Simulation summary

At the r2SCAN level, Ir5W in Amm2 (-2.4% biaxial strain in the (100) plane) shows a longest distance from W to its first shell of neighbours of 2.730 Å and a strain normal to the (100) plane of 1.675 %.

At the HSE06+D3(BJ) level, C10H6Tl2F4N4 in C2/m (at 1 GPa) shows a calculated smallest direct gap of 2.984 eV.

At the HSE06 level, AlFe4Hf3 in R-3m shows a calculated band gap of 0.00 eV.

At the r2SCAN level, AlCr in Pm-3m (remark: not the ground state) shows an elastic constant C12 of 85.02 GPa, an elastic constant C44 of 139.9 GPa, a largest spin moment on one atom of 2.867 μB, a Poisson's ratio (Hill average) of 0.184, a longitudinal speed of sound in a polycrystal of 7.500 km/s and a transverse speed of sound in a polycrystal of 4.668 km/s.

At the r²SCAN-L level, B1 indium(III) phosphide shows a volume of 20.9 Å³/atom. Measurements on InP (F-43m) find a volume of 25.03 Å³/atom (diffraction).

At the r2SCAN level, Sb3Ga2P2As3 in Cm (remark: doubtful: it relaxed to a cell whose proportions differ from the given one's by over 8%) shows a hole mass (harmonic mean over directions) of 0.382 m_e.

According to r2SCAN, Rh8Fe2NbZrMg4 in I4/mmm has a largest spin moment on one atom of 3.460 μB.

According to HSE06, CsNiRhCl6 in P-31m (+4.5% shear strain between [11-20] and [1-100]) has a magnetic moment of 0.22 μB/atom.

According to PBEsol, HgCdBeSe3 in P3m1 has a formation energy of -0.41 eV/atom.

According to PBEsol, Ag7Ge in Fm-3m has a lowest optical phonon at the zone centre (negative if imaginary) of 45.00 cm⁻¹.

At the r2SCAN level, RuLa2LiO6 in P21/c (-1.2% biaxial strain in the (001) plane) shows a magnetic moment of 0.30 μB/atom.

At the HSE06 level, Mg6Te5Se in C2/m (+2.4% shear strain between [001] and [010]) shows a mean distance to the nearest neighbour of 2.848 Å, a shortest distance from Te to its first shell of neighbours of 2.893 Å and a longest distance from Te to its first shell of neighbours of 3.068 Å.

At the vdW-DF-C09 level, TaNaO2 in P63/mmc shows a formation energy of -2.57 eV/atom.

At the MN15-L level, CrBaLi2O4 in I-42m (spins parallel) shows a magnetic moment of 0.25 μB/atom.

At the HISS level, AlNi12P3 in P4/mmm (at 6 GPa) shows a density of states within about 0.4 eV of the Fermi level of 0.339 states/eV per atom.

According to PET-OMat-S (machine-learned potential), CoSc3Hf3Sb2 in P-62m has a formation energy of -0.57 eV/atom.

At the GLLB-SC level, GeIBr2 in C2/m (remark: doubtful) shows an electron effective mass of 1.32 m_e.

According to PBEsol, Na5InF8 in C2/m (remark: doubtful: it relaxed to a cell whose proportions differ from the given one's by over 8%) has a volume of 15.0 Å³/atom.

According to MACE-MPA-0 (machine-learned potential), SiP2O7 in P63/m has a volume of 12.0 Å³/atom. Experiment gives SiP2O7 (P21/c) a volume of 11.01 Å³/atom (diffraction).

According to TASK, delafossite ScCuO2 in R-3m (+4.5% biaxial strain in the (11-20) plane) has a calculated smallest direct gap of 2.947 eV. Experimentally, unstrained ScCuO2 (3-layer polytype, R-3m) has an optical gap of 3.88 eV (powder, UV-vis absorption spectra).

At the HSE06 level, Pb3HgSe4 in P1 shows a calculated smallest direct gap of 1.062 eV.

At the r²SCAN-L level, Zn3FeO4 in Amm2 (spins parallel) shows a calculated band gap of 0.00 eV.

According to mBJ, AlInSb2 in R3m (-2% biaxial strain in the (0001) plane) (remark: doubtful) has an electron effective mass of 0.19 m_e.

At the r2SCAN level, Cu7W in Fm-3m (on the lattice of WCo7) shows a magnetic moment of 0.20 μB/atom.

According to PET-OMat-S (machine-learned potential), Ag10Mn in C2/m has a shear modulus (Hill average) of 24.76 GPa, a Young's modulus (Hill average) of 67.73 GPa, a Poisson's ratio (Hill average) of 0.368, a longitudinal speed of sound in a polycrystal of 3.487 km/s, a transverse speed of sound in a polycrystal of 1.596 km/s and an elastic Debye temperature of 205.8 K.

At the TPSS level, ZrCrN2 in P-6 shows a formation energy of -0.88 eV/atom.

At the BEEF-vdW level, SbAs3Se2Te4 in Pm shows a calculated band gap of 0.32 eV.

According to HSE06, rhombohedral AgBiSe2 in R-3m has a calculated band gap of 0.80 eV. Experimentally, AgBiSe2 (P-3m1) has a band gap of 0.6 eV (at an unstated temperature).

At the PBEsol level, RuIrMnTi in P42/mmc shows a bulk modulus of 241 GPa.

At the PBEsol+DMFT level, MnHf6As2 in P-62m shows a largest lasting moment of a d shell in the paramagnet of 0.753 μB, a largest instantaneous moment of a d shell of 2.077 μB and a mass enhancement of the quasiparticles of 1.229.

According to rev-vdW-DF2, Hf2TeSe6 in P-31m has a volume of 26.0 Å³/atom.

According to LDA, W2TaC2 in P63/mmc (remark: doubtful: it includes the strain energy of another functional's geometry) has a formation energy of -0.03 eV/atom.